Calculated properties

BaGaHSi in P3m1 by HSE06 => calculated E_g (direct) 1.54 eV
N2TeTh2 in I4/mmm by HSE06 => calculated E_g (direct) 2.34 eV
BaN2Si in C2/c by r2SCAN => calculated E_g (direct) 2.95 eV; vs measured: BaN2Si (Cmce): band gap 4.1 eV (powder, diffuse reflectance)
perovskite F3KMg by HSE06 => calculated E_g (direct) 9.76 eV, ρ_calc 3.11 g/cm^3, formation energy ΔE_cp relative to the most competing phases -18 meV/atom; vs measured: density 3.2 g/cm³
O9Ti3Y2 in Cc by HSE06 => calculated E_g (direct) 3.91 eV
CaMg2P2 in P-3m1 by HSE06 => calculated E_g (direct) 3.20 eV
As10P4Sr3 in P2_1/c by HSE06 => calculated E_g (direct) 1.96 eV
trirutile-type Li2MoF6 in P42/mnm by r2SCAN+U => calculated E_g (direct) 1.93 eV